How well do first-principles methods describe Y2Cu2O5 (Pna21)?

Volume. Calculations give 13.1 Å³/atom with r2SCAN meta-GGA, 12.97 Å³/atom with r²SCAN+U+rVV10, 13.08 Å³/atom with HSE06 hybrid DFT and 13.11 Å³/atom with r²SCAN+U. Experiment gives 13.05 Å³/atom (diffraction), 13.14 Å³/atom (diffraction) and 13.07 Å³/atom (diffraction).

Formation energy. Calculations give -2.541 eV/atom with r²SCAN+U, -2.462 eV/atom with r2SCAN meta-GGA, -2.376 eV/atom with HSE06 hybrid DFT and -2.537 eV/atom with r²SCAN+U+rVV10. Experiment gives -2210 kJ/mol, or -2.545 eV/atom (formation enthalpy, powder, 298.15 K).